DFT results

tetragonal SrMg2H6 (space group P4/mmm), at 16 GPa
functional: MS2
theoretical E_g (direct): 3.187 eV

trigonal Be3Zn3Se5Te (space group P3m1)
functional: B3PW91
theoretical E_g (direct): 2.187 eV

hexagonal NaLiO2 (space group P-6m2)
functional: HISS
theoretical E_g (direct): 5.754 eV
directionally averaged hole effective mass (harmonic mean): 2.219 m₀
C11: -1884 GPa
C12: 2095 GPa
C13: -11.14 GPa
C33: 163.2 GPa

SrNbNO2 (space group P4mm)
functional: hybrid DFT (HSE06)
theoretical E_g (direct): 3.260 eV
expt.: SrNbNO2 (alloy, I4/mcm): band gap 1.9 eV (optical absorption edge)

tetragonal CsRbLi2Te2 (space group P4mm)
functional: GW (G₀W₀@HSE06)
theoretical E_g (direct): 3.920 eV

tetragonal TiSi3O8 (space group P-4)
functional: HISS
theoretical E_g (direct): 7.268 eV

tetragonal AlTlP2 (space group I-42d)
functional: HSE03
theoretical E_g (direct): 1.546 eV

cubic RbNa2P (space group Fm-3m)
functional: DFT (PBEsol)
theoretical E_g (direct): 0.867 eV

rhombohedral PdPbF6 (space group R-3), +2% biaxial strain in the (0001) plane, other dimensions held
functional: optB88-vdW
theoretical E_g (direct): 1.905 eV

tetragonal RbNaS (space group P4/nmm), +1% uniaxial strain along [001]
functional: HSE06@PBE
theoretical E_g (direct): 3.505 eV

monoclinic IrAs2 (iridium diarsenide) (space group P21/c), on the lattice of CoAs2
functional: GW (G₀W₀@HSE06)
theoretical E_g (direct): 1.901 eV

monoclinic PtSnSeS2 (space group C2/m), -2.25% biaxial strain in the (010) plane
functional: optB88-vdW
theoretical E_g (direct): 0.958 eV

Sc3InAl2N6 (space group P-3m1)
functional: hybrid DFT (HSE06)
theoretical E_g (direct): 3.281 eV

BeZnGe2As4 (space group I-4), +4.5% shear strain between [100] and [001]
functional: WC
theoretical E_g (direct): 0.519 eV

CdZnO2 (space group P-4m2)
functional: hybrid DFT (HSE06)
theoretical E_g (direct): 1.456 eV

GaGeP (space group P3m1)
functional: r2SCAN+SOC
theoretical E_g (direct): 1.087 eV

orthorhombic Ga3BP3Sb (space group Amm2)
functional: GW (G₀W₀@PBE)
theoretical E_g (direct): 1.455 eV

BaAl2O4 (space group Ama2), +2% biaxial strain in the (001) plane, other dimensions held
functional: DD-RSH-CAM
theoretical E_g (direct): 7.668 eV
expt.: BaAl2O4 (P63): optical gap 6.5 eV (roughly, at 10 K, by ultraviolet excitation spectroscopy, on a powder)

rhombohedral MgS (magnesium sulfide) (space group R3m)
functional: hybrid DFT (HSE06)
theoretical E_g (direct): 4.544 eV

Y5LuN6 (space group C2/m)
functional: hybrid DFT (HSE06)
theoretical E_g (direct): 1.579 eV

SbO2 (space group C2/c), on the lattice of BiO2
functional: DD-RSH-CAM
theoretical E_g (direct): 3.584 eV
expt.: unstrained SbO2 (Pna21): band gap 3.26 eV (powder, UV-vis absorption at room temperature)

trigonal MgZn2O3 (space group P-3m1)
functional: hybrid DFT (HSE06)
theoretical E_g (direct): 3.696 eV
expt.: MgZn2O3 (alloy, P63mc): band gap 3.99 eV (film, optical transmission)

monoclinic Sb2Te2O7 (space group C2/m)
functional: hybrid DFT (HSE06)
theoretical E_g (direct): 3.611 eV

rhombohedral CuInAl3GaO8 (space group R3m), -1% biaxial strain in the (0001) plane
functional: hybrid DFT (HSE06)
theoretical E_g (direct): 1.564 eV
strain energy per atom: 2.203 meV per atom
average in-plane stress (tensile positive): -3.534 GPa